Computed values

In3Al2AsSb4 [R3m], +2% biaxial strain in the (10-10) plane; DFT (r2SCAN); atomic volume: 32.3 A^3/atom
Al5CoZr [P4/mmm, tetragonal]; MACE-MPA-0 (machine-learned potential); atomic volume: 16.0 A^3/atom
VNb2C3 [P-3m1, trigonal]; revTPSS; atomic volume: 10.5 A^3/atom
strontium metasilicate (SrSiO3) [R-3, rhombohedral]; LC-ωPBE+SOC; atomic volume: 11.5 A^3/atom; vs observed: SrSiO3 (C2/c): volume = 14.92 Å³/atom (293 K, diffraction)
NiLaO3 [Imma, orthorhombic]; r²SCAN+rVV10; atomic volume: 11.0 A^3/atom; vs observed: NiLaO3 (R-3c): volume = 11.30 Å³/atom (diffraction)
Sc3MgC [Pm-3m, cubic]; r²SCAN-L; atomic volume: 19.4 A^3/atom
SnPd5 [C2, monoclinic]; mBEEF; atomic volume: 15.4 A^3/atom
AlGa6As7 [I-4m2, tetragonal]; PET-OMat-S (machine-learned potential); atomic volume: 23.8 A^3/atom
indium niobate (InNbO4) [Cmmm, orthorhombic]; hybrid DFT (HSE06); atomic volume: 12.3 A^3/atom; vs observed: InNbO4 (P2/c): volume = 11.96 Å³/atom (diffraction)
In3CuSb2Te2 [P-4m2, tetragonal], -1% axial strain in the [100] direction; DFT (r2SCAN); atomic volume: 32.6 A^3/atom
PdBe2O4 [Cmmm, orthorhombic]; SevenNet-l3i5 (machine-learned potential); atomic volume: 8.8 A^3/atom
HgMg3S4 [P-43m, cubic], pressure: 3 GPa; DFT (r2SCAN); atomic volume: 22.3 A^3/atom